Calculated properties

Within GW (G0W0@LDA), alpha-magnesium dihydride (shear strain of +4.5% between the [001] and [100] directions) is found to have a theoretical band gap of 5.4 eV.

defect chalcopyrite zinc gallium sulfide was studied in HSE06@PBE, where its theoretical band gap equals 3.5 eV.

delafossite copper aluminum dioxide [R-3m] (ε_[11-20] = -0.75%, uniaxial) was studied in DFT (PBEsol), where its theoretical band gap equals 1.9 eV.

Within r2SCAN+D3(BJ)+SOC, CN2Nb2Zr [I4/mmm] is found to have a theoretical band gap of 0.0 eV.

HI3Na4 [Pm-3m] was studied in DFT (PBEsol), where its theoretical band gap equals 2.9 eV.

Within DFT (PBE), AsGa3P2 [P3m1] (lattice fixed to that of In3P2As) is found to have a theoretical band gap of 0.0 eV.

Cd3HgS4 [P-43m] was studied in DFT-LDA, where its theoretical band gap equals 0.5 eV.

As measured, TlInS2 (C2/c) has a band gap of 2.2 eV (indirect). TlSe-type thallium indium sulfide was studied in r2SCAN+rVV10, where its theoretical band gap equals 1.2 eV.

In experiments on NbAl3 (phase not stated) at ambient pressure, the band gap is 0 eV (metallic, no gap). Within r2SCAN meta-GGA, D022 niobium trialuminide (under 10 GPa) is found to have a theoretical band gap of 0.0 eV.

As measured, BAs (F-43m) has a band gap of 1.82 eV (cubic (zinc blende), single crystal, 300 K, UV-visible absorption). Within HSE06@PBE, cubic boron monoarsenide is found to have a theoretical band gap of 1.8 eV.

C2HfZr [P4/mmm] was studied in DFT (PBE), where its theoretical band gap equals 0.0 eV.

As measured, MgTiO3 (R-3) has a band gap of 3.7 eV (geikielite). Within GLLB-SC, geikielite (magnesium titanium trioxide) is found to have a theoretical band gap of 6.0 eV.

3R-CuLaO2 (under 8 GPa) was studied in PBE+U, where its theoretical band gap equals 3.1 eV.

AlBPSb [P3m1] (lattice fixed to that of GaBPSb) was studied in HSEsol, where its theoretical band gap equals 1.3 eV.

Within r2SCAN meta-GGA, lead(II) titanate [P4mm] (biaxially strained by +2.25% in the (001) plane) is found to have a theoretical band gap of 2.0 eV.

cubic boron antimonide was studied in PBE0, where its theoretical band gap equals 2.0 eV.

Within DFT (PBEsol), RuV2W [Fm-3m] (lattice fixed to that of WMo2Ru) is found to have a theoretical band gap of 0.0 eV.

antifluorite disodium telluride (ε_[001] = -2%, uniaxial) was studied in DFT (PBEsol), where its theoretical band gap equals 2.0 eV.

FePV [F-43m] was studied in rSCAN, where its theoretical band gap equals 0.6 eV.

Al3As2P [P3m1] was studied in HSE03, where its theoretical band gap equals 1.9 eV.

In the lab, CdS (zincblende, F-43m) at ambient pressure shows a band gap of 2.4 eV (300 K, direct). zinc-blende CdS [F-43m] (at 1 GPa) was studied in WC, where its theoretical band gap equals 1.0 eV.

Within GLLB-SC, CdMgSe2 [P-4m2] is found to have a theoretical band gap of 3.0 eV.

Cd4SeTe3 [P-4m2] (lattice fixed to that of Hg4SeTe3) was studied in PBEsol0, where its theoretical band gap equals 1.8 eV.

In experiments on PbS (Fm-3m), the band gap is 0.41 eV (direct). Within GW (G0W0@PBE), galena (PbS) [Fm-3m] is found to have a theoretical band gap of 0.6 eV.

Within WC, AlAs2B [P-4m2] (biaxially strained by +1% in the (001) plane) is found to have a theoretical band gap of 0.6 eV.

CdZnO2 [P-4m2] was studied in DFT-LDA, where its theoretical band gap equals 0.0 eV.

Measurements on NiSbS (P213) find a band gap of 0 eV (metallic, no gap). Within DFT-LDA, nickel antimonide sulfide [P213] is found to have a theoretical band gap of 0.0 eV.

When Ga3Ti (I4/mmm) is measured, the band gap is 0 eV (tetragonal, a metal, no gap). Within DFT-LDA, D022-Ga3Ti is found to have a theoretical band gap of 0.0 eV.

Experiment gives V (Im-3m) at ambient pressure a band gap of 0 eV (a metal, no gap). bcc vanadium metal (under 12 GPa) was studied in DFT-LDA, where its theoretical band gap equals 0.0 eV.

Within DFT (PBEsol), NbRu2Ir [P4/mmm] is found to have a theoretical band gap of 0.0 eV.

GaAlN2 [P4/mmm] was studied in PBE0@PBE, where its theoretical band gap equals 3.1 eV.

InGaAl2N4 [I-42m] was studied in HSE06@PBE, where its theoretical band gap equals 3.1 eV.